first transition state in the aqueous cleavage of the Zn-O bond of Zn(OH)(H2O)2-OZn(OH)(H2O)2 (a cluster model of an oxide of In, Ga, Zn or Sn, such as IGZO or ITO) by NH3, 3 further explicit waters, etchant at 1 mol/L, a path on which the metal first binds the new group; at this point: Zn-N forms; ωB97M-V/SMD//B3LYP-D4; bond order (Wiberg) of the Zn–O linkage to the departing fragment 0.18; IAO charge on the central Zn atom 1.54 e; IAO atomic charge on the departing O atom -1.10 e; WBI of the forming Zn–N bond 0.05
4-layer stack of H-MoTe2 in AbA CaC AbA BcB stacking, stacking listed bottom to top, anions in uppercase; DFT-LDA (remark: not checked against measurements); energy of the valence band top measured from the vacuum level above -5.074 eV; conduction band edge E_c relative to the vacuum level on the upper side -4.291 eV
dried a-SiO2 slab with a free OH coverage of 1.4 nm⁻² and strained Si exposed at the surface, C atom (bonded to 2 H, C and P) of intact adsorbed BuPO3H2, adsorption density 0.69 nm⁻²; r2SCAN ΔSCF on r2SCAN+rVV10 geometries (remark: its lab check passed, but had no case like this; one small patch, and a learned potential made the glass; the surface is metastable, as it has a lower form; at best metastable, as a reacted form is lower); C 1s core-electron binding energy (CEBE) from the adsorbate-free substrate's vacuum level on a scale anchored to one measured line 291.88 eV
4H-SiC, Pt interstitial, N↑ − N↓ equivalent to 1 μB at q = +1 and 0 μB at q = 0; DD-r2SCAN (remark: such values missed their lab check); structural relaxation energy of the q = +1 state from the atomic positions of the q = 0 state 0.45 eV; Huang–Rhys factor S for relaxation in charge state +1 from the geometry of charge state 0 15; effective phonon energy ħΩ in charge state +1, along the +1/0 configuration coordinate 25 meV; structural relaxation energy of the q = 0 state from the atomic positions of the q = +1 state 0.73 eV; Huang–Rhys factor S for relaxation in charge state 0 from the geometry of charge state +1 16; effective phonon energy ħΩ in charge state 0, along the +1/0 configuration coordinate 43 meV
amorphous oxide with a metal composition of In:Ga:Zn = 3:1:2, In atom (bonded to 5 O; 2.61 Å from the defect) at an O vacancy holding two H (charge +2; as one H on metal and a hydroxyl; the missing O was bonded to 1 In, 1 Ga and 2 Zn; nearest metals Zn at 1.7 Å, Ga at 2.0 Å, Zn at 2.1 Å, In at 3.0 Å and Ga at 3.4 Å); HSE06 on r2SCAN geometries (remark: such values missed their lab check, which had only other elements; a learned potential made the glass; includes a lasting rearrangement of the glass); nuclear quadrupole interaction constant C_Q(¹¹⁵In) -258 MHz
O vacancy near the amorphous HfO2/amorphous InGaZnO4 interface, layer: amorphous HfO2, distance from interface 1: 3.1 Å, bonded atoms: 3 Hf; r2SCAN meta-GGA (remark: one site in one model; shallow levels aren't counted; a nearby site is lower; a lower state of another sort isn't counted; a lower structure may be missing); charge state stable throughout the band gap of amorphous InGaZnO4 2 e
interstitial H in a-InGaZnO4 at a reduced density of 5.24 g/cm³, avg. over sites; HSE06 + transition-state theory with r2SCAN prefactors (remark: a learned potential made the glass; not checked against measurements); order of magnitude (log10) of the per-second rate at which the proton moves to another O by its lowest-barrier hop at 100 °C, charge state +1 4.2; order of magnitude (log10) of the per-second rate at which the proton moves to another O by its lowest-barrier hop at 250 °C, charge state +1 6.7; order of magnitude (log10) of the per-second rate at which the proton moves to another O by its lowest-barrier hop at 400 °C, charge state +1 8.1
RuScSi (space group Pnma); RPBE; unit cell dimension a 6.7036 angstrom; unit-cell edge length b 4.1831 angstrom; c-axis length 7.0457 angstrom; vs observed: a = 6.622, b = 4.1, c = 7.044 Å (orthorhombic Co2P-type (TiNiSi-type), 300 K, powder XRD, on the paper's own axes)
atomic O adsorbed on bare Si0.5Ge0.5(100), with buckled dimers (p(2×2)), 0.82/nm² coverage; r2SCAN+rVV10 (remark: one random arrangement of the alloy; a bond of the surface opens); surface distortion energy 0.94 eV; interaction term of the adsorption energy, with adsorbate and surface in their deformed geometries -7.61 eV; nonlocal correlation contribution to the adsorption energy (dispersion) -0.07 eV; change in zero-point energy upon adsorption 0.09 eV; highest adsorbate harmonic frequency 935 cm⁻¹
H atom transfer from adsorbed CH3CH2CH3 to the Si-terminated C54-TiSi2(111) surface, leaving CH3CH2CH2*; harmonic transition-state theory on r2SCAN+rVV10//rev-vdW-DF2 (remark: the same calculation in rev-vdW-DF2 missed its lab check on barriers); log10 of the rate constant of the forward reaction in s⁻¹ at 200 °C -2.7; log10 of the rate constant of the forward reaction in s⁻¹ at 300 °C -0.2; log10 of the rate constant of the forward reaction in s⁻¹ at 400 °C 1.5; log10 of the reverse rate constant in s⁻¹ at 300 °C, per site at unit coverages 0.9; common logarithm of the reaction probability per molecule striking the surface from the gas at 300 °C -12.8
Al2Sc (space group Fd-3m), 0.2 at.% excess Sc; RPBE + transition-state theory with r2SCAN vibrations (remark: the same calculation in r2SCAN missed its lab check on diffusion in compounds; a lower path may exist); Arrhenius activation energy of the mass-transport diffusion coefficient of complete formula units (not a tracer coefficient) at 300 °C 1.45 eV; base-10 logarithm of the diffusion coefficient for net transport of the compound as whole formula units, non-tracer, in cm²/s, at 100 °C -23.7; base-10 logarithm of the diffusion coefficient for net transport of the compound as whole formula units, non-tracer, in cm²/s, at 300 °C -16.8; base-10 logarithm of the diffusion coefficient for net transport of the compound as whole formula units, non-tracer, in cm²/s, at 400 °C -14.9
aqueous-phase hydrolysis of the Si-Ge linkage by water in the SiH(SiH3)2-GeH3 cluster representing SiGe, microsolvated by 3 additional waters, in pure water, direct adduct-free channel; PBE0-D3(BJ)/SMD//B3LYP-D4 (remark: this method missed its lab check); Gibbs energy change ΔG for forming the prereaction complex from the separated reactants at 25 °C 23.0 kJ mol⁻¹; G_rel of the first TS (Si-O forming, Si-Ge breaking) at 25 °C, referenced to the free reactants 132.6 kJ mol⁻¹; Gibbs energy of the first intermediate relative to the separated reactants (with the bond broken and a new group on the center, 25 °C) 134.3 kJ/mol; free energy of intermediate 2, with the bond cleaved and a new group on the centre, relative to the isolated reactants at 25 °C 109.7 kJ mol⁻¹; relative free energy of TS3 (2 H transfers, 25 °C, isolated reactants = 0) 106.6 kJ mol⁻¹; relative Gibbs energy of the post-reaction complex (25 °C, separated reactants as zero) -3.9 kJ mol⁻¹
zinc-blende GaAs, substitutional vanadium impurity at the Ga site, charge q = 0, 2S = 2, n_def = 1×10²⁰ cm⁻³; HSE06 (partly with r2SCAN force constants) + T-matrix and Boltzmann transport (remark: the same calculation in r2SCAN missed its lab check; leaves out scattering by the defect's spin or reorientation; from a small supercell, whose images affect the defect strongly); average phonon-defect relaxation rate 1/τ at 0.5 THz, force-constant change only 0.022 ns⁻¹; average phonon-defect relaxation rate 1/τ at 1 THz, force-constant change only 0.44 ns⁻¹; average phonon-defect relaxation rate 1/τ at 1.5 THz, force-constant change only 3.2 ns⁻¹; average phonon-defect relaxation rate 1/τ at 2 THz, force-constant change only 19 ns⁻¹; average phonon-defect relaxation rate 1/τ at 3 THz, force-constant change only 17 ns⁻¹; average phonon-defect relaxation rate 1/τ at 4 THz, force-constant change only 1.7 ns⁻¹
indium zinc oxide (amorphous, 1 In per 3 Zn), Zn atom (neighbours O at 1.91, 1.91 and 1.92 Å; H at 1.80 Å; nearest metal Zn at 2.84 Å; 1.8 Å from the defect) at an O vacancy holding two H (charge +1; as two H on metals; the missing O was bonded to 1 In and 3 Zn; nearest metals In at 1.9 Å, Zn at 2.1 Å, Zn at 2.2 Å, Zn at 2.4 Å and In at 3.3 Å); r2SCAN meta-GGA (remark: a learned potential made the glass; the structure isn't a minimum in HSE06; this form is never the stable one in HSE06); s-projected atomic spin population (PAW sphere) -0.007 electrons; p contribution to the atom's net spin in its projector augmented-wave (PAW) sphere 0.012 electrons; d-projected spin population within the atomic PAW sphere 0.040 electrons
ZrSiO4 (space group I41/amd), N on O's site, charge 0, spin 1/2, about Cs symmetry, nucleus: O with 1 Si at 1.63 Å and 2 Zr at 2.13 to 2.29 Å, 2.83 Å from the atom with the most spin, mean of 2 alike; r2SCAN on HSE06 geometries; local spin population from Voronoi analysis 0.024 electrons
beta-Si3N4 (0001) (clean surface), surface N atom (bonded to H and 2 Si; 0.3 Å below the adsorbate-free surface's top heavy atom) beside reacted HBr (split into Br (on Si) and H (on N)), adsorption density 0.67 nm⁻²; PBEsol ΔSCF on r2SCAN+rVV10 geometries (remark: its lab check passed, but had no case like this; the surface is metastable, as it has a lower form; other products may be lower); N 1s core-electron binding energy (CEBE) from the adsorbate-free substrate's vacuum level on a scale anchored to one measured line 403.60 eV; N 1s core-level shift with respect to the substrate line 0.79 eV
bare TiN(100), inhibitor layer of pyridine (bound by pyridine → C5H4N* + ½ H2), 1.78 nm² cell; optB88-vdW//r2SCAN+rVV10 (remark: r2SCAN+rVV10 missed its lab check on layers' densities and losses; its electronic state is in doubt); reaction energy per newly adsorbed molecule as the surface density rises from 3.4 to 3.9 molecules/nm² -0.92 eV; reaction energy per newly adsorbed molecule as the surface density rises from 3.9 to 4.5 molecules/nm² -0.57 eV; reaction energy per newly adsorbed molecule as the surface density rises from 4.5 to 5 molecules/nm² -0.26 eV
polar Pca2₁ ZrO2 containing Co on 3.12% of cation sites together with compensating O-site vacancies on 1.56% of O sites, stress-free, Zr31CoO63 SQS supercell, one configuration; r2SCAN meta-GGA; mean static k value at fixed strain 25.7; static dielectric tensor component ε_11 at fixed strain, with 1 along the long axis a 21.7; static relative permittivity ε_r along the b axis at constant strain 27.3; static dielectric tensor component ε_33 at fixed strain, with 3 along the polar axis c 28.2
Si2ON2 (space group Cmc21), Pt on Si's site; DD-RSH-CAM; nearest-neighbour Pt–O distance, charge state -4 2.02 angstrom; magnitude of the Pt displacement from its lattice site for defect charge -4 0.83 angstrom
indium gallium oxide (amorphous, 2 In per 1 Ga), In atom (with a share of the trapped electrons; neighbours O at 2.07, 2.13, 2.17 and 2.34 Å; nearest metal Ga at 2.88 Å; 1.51 Å from the defect) at an O vacancy (charge 0; the missing O was bonded to 2 In and 1 Ga; nearest metals In at 1.5 Å, In at 1.8 Å, Ga at 1.9 Å, Ga at 3.5 Å and In at 3.6 Å); r2SCAN ΔSCF (remark: not checked against measurements; a learned potential made the glass); In 3d BE shift vs. mean In BE of the defect-free film -0.66 eV
phosphosilicate glass (P/Si molar ratio 0.125, simulated as Si32P4O74), reaction P-O + H2 → P-H + H-O of one molecule with one P-O bond, at one 1.55 Å bond picked for a low transition state, with the attacked P bonded to 4 O, and the leaving O to 1 P and 1 Si at an angle of 147° to the bond, at the transition state; r2SCAN+rVV10 (remark: the glass is a bond-switching model; the highest of 2 saddles; the H passes by way of another atom; a higher saddle may lie on the way); partial-Hessian imaginary frequency (remaining host atoms fixed) 1373 cm⁻¹; P(attacked)–O(leaving) distance 1.55 angstrom; P···H separation of the attacked centre and the guest molecule's attacking atom 1.93 angstrom; H(attacking)–H(transferred) distance 1.14 angstrom; r(leaving O···transferred H) 2.66 angstrom
O vacancy near the interface of HfO2/SiO2 on Si(001), 2.6 Å into the amorphous SiO2 from interface 1, the upper (001) face of Si against SiO2, total charge 0, reaction: among the atoms of Si-Si + HF, a step that breaks F-H and forms Hf-O, O-Hf, Si-H and Si-F; r2SCAN meta-GGA (remark: one path at one site in one model; not checked against measurements); formation energy of the final state from the neutral site and gas-phase HF -3.52 eV
B–In pair (neutral atoms, isolated), most stable electronic state found, E = 0 for the dissociated atoms; scalar-relativistic ωB97M-V (remark: not checked against measurements); interaction potential at an internuclear distance of 0.4 Å 971.1 eV; interaction potential at an internuclear distance of 0.45 Å 718.1 eV; interaction potential at an internuclear distance of 0.5 Å 543.4 eV; interaction potential at an internuclear distance of 0.6 Å 314.3 eV; interaction potential at an internuclear distance of 0.7 Å 183.4 eV; interaction potential at an internuclear distance of 0.8 Å 110.5 eV
MoO adsorbed on the Si-terminated Mo3Si(110) surface; RPBE//rev-vdW-DF2 (remark: the same calculation in rev-vdW-DF2 missed its lab check); formation energy (reference species: Mo(s), H2O(g), H2(g)) 0.11 eV